YGe2TaO8 (I-4m2, tetragonal) by GGA-PBE (remark: doubtful) -> computed energy band gap 3.52 eV
SnIn6Au2 (P-3m1, trigonal), P-3m1 atomic arrangement with 17% mixed pairs by GGA-PBE (remark: doubtful: it includes the strain energy of another functional's geometry) -> formation enthalpy -0.11 eV atom⁻¹
FeCo3 (P4/mmm), +1% biaxial strain in the (001) plane by GGA-PBEsol -> unit-cell edge length a 2.484 Å, cell length c 6.937 Å, density ρ 9.029 g/cm3, mean NN distance 2.448 Å, shortest Co–neighbor distance in the first coordination shell 2.436 Å, maximum distance from Co to its first-shell neighbors 2.500 Å
SnZrBa2O6 (I4/m, tetragonal), lattice parameters set to Sr2ZrSnO6 values by GGA-PBEsol -> computed energy band gap 4.72 eV; vs measured: unstrained BaZr0.5Sn0.5O3 (alloy, Pm-3m): band gap = 4.2 eV (UV-vis diffuse reflectance at room temperature)
ordered Ge0.25Si0.75O2 (P3, trigonal) by rigid-ion Morse (force field) -> cell volume per atom 17.6 Å³/atom
CuGaRbN2 (P-4m2, tetragonal), +2% [001] uniaxial strain by GGA-PBE -> cell volume per atom 18.5 Å³/atom
Ga5InPAs5 (Cm, monoclinic) by MACE-MPA-0+D3(BJ) (machine-learned potential) -> formation enthalpy -0.29 eV atom⁻¹
Ag3Sb (Pmm2), +2% uniaxial strain along [001] by r²SCAN -> unit-cell edge length a 3.243 Å, cell parameter along the b axis 4.674 Å, cell length c 5.222 Å, density ρ 9.343 g/cm3, mean NN distance 2.920 Å, shortest Ag–neighbor distance in the first coordination shell 2.892 Å; vs measured: Ag3Sb (Pmm2): a = 2.979, b = 4.813, c = 5.215 Å (diffraction, on the paper's own axes); Ag3Sb (dyscrasite, Pmm2): density = 9.712 g/cm³ (measured on natural mineral)
ordered Sn0.5Ge0.125Si0.375 (Pm, monoclinic), -2% [010] uniaxial strain by GGA-PBE -> N(E) within ~0.2 eV of E_F 0.088 states/eV per atom, energy relative to the unstrained structure 2.767 meV per atom, uniaxial tensile stress (negative in compression) -1.452 GPa
FeNiC2O6 (R-3) by MACE-MPA-0 (machine-learned potential) (remark: not the ground state) -> incompressibility 114 GPa
ordered RbCl0.5Br0.5 (P4/mmm, tetragonal), biaxially strained by +1.5% in the (001) plane by GGA-PBE -> energy relative to the unstrained structure 1.815 meV per atom, direction-averaged in-plane stress σ_ip (positive for tension) 0.553 GPa
ordered W0.5Mo0.5STe (P3m1, trigonal), biaxially strained by -1% in the (0001) plane by PET-OMAD-S+D3(BJ) (machine-learned potential) -> cell volume per atom 19.1 Å³/atom
Nb4C3N (Pm-3m, cubic), lattice parameters set to V4C3N values by GGA-PBE -> N(E) within ~0.2 eV of E_F 0.281 states/eV per atom
ordered AlP0.75As0.25 (Amm2, orthorhombic), biaxially strained by -2.4% in the (001) plane by GFN1-xTB (tight binding) -> energy relative to the unstrained structure 8.010 meV per atom, direction-averaged in-plane stress σ_ip (positive for tension) -2.573 GPa
ordered Ge0.5Si0.5C (P-4m2, tetragonal), -2.25% biaxial (001) strain at constant perpendicular cell length by GGA-PBE (remark: without LO-TO splitting) -> highest Γ-point phonon frequency 810 cm⁻¹
ordered GaTe0.5Se0.5 (Cm, monoclinic) by optB88-vdW -> electron effective mass 0.08 mₑ
ordered Mg0.5Zn0.5O (P-4m2, tetragonal) by GGA-PBE -> cell volume per atom 12.3 Å³/atom
BiSbTe4 (P-6m2) by GGA-PBEsol -> formation enthalpy 0.05 eV atom⁻¹
TiSe2O6 (P21/c, monoclinic), +3% biaxial (100) strain at constant perpendicular cell length by HSE03 -> computed lowest direct band-gap energy E_dir 3.704 eV
wurtzite indium(III) nitride by HSEsol -> computed lowest direct band-gap energy E_dir 0.498 eV; vs measured: band gap = 0.7 eV (wurtzite, 298 K, approximate)
FeIn2F4 (I4/mmm, tetragonal) by GGA-PBEsol -> cell volume per atom 16.3 Å³/atom
PtNi (P-6m2, hexagonal), +2.4% [0001] uniaxial strain by r²SCAN (remark: doubtful) -> energy relative to the unstrained structure 6.801 meV per atom
Zr2N2S (P63/mmc) by PBE+SOC -> orientationally averaged effective hole mass (harmonic average) 0.463 mₑ
VHfO4 (Pc, monoclinic), biaxially strained by +2% in the (001) plane by GGA-PBEsol -> net magnetization 0.17 μ_B/atom